defect chalcopyrite Al2HgS4; HSEsol; average volume per atom 22 Å³ per atom [measured: volume = 22.07 Å³/atom (diffraction)]
GeSnTe2 (Cm); rev-vdW-DF2; ρ 6.18 g cm⁻³; energy above the lowest-energy combination of other phases 11 meV/atom
magnesium metaborate (I-4); PBE; ρ 3.07 g cm⁻³; cohesive energy of the solid 6.28 eV atom⁻¹
lutetium oxyselenide (P-3m1); r2SCAN; ρ 9.37 g cm⁻³; energy above the lowest-energy combination of other phases -75 meV/atom
Ba2BiGdO6 (R-3); r2SCAN; computed bandgap energy 2.5 eV
MoRb2Se4 (Pnma); HSE06; computed bandgap energy 1.6 eV
Li3O5Tc (P4/nmm); r2SCAN; ΔH_f -1.9 eV atom⁻¹
I4Mn3Te (R3m); r2SCAN+U+rVV10; ΔH_f -0.6 eV atom⁻¹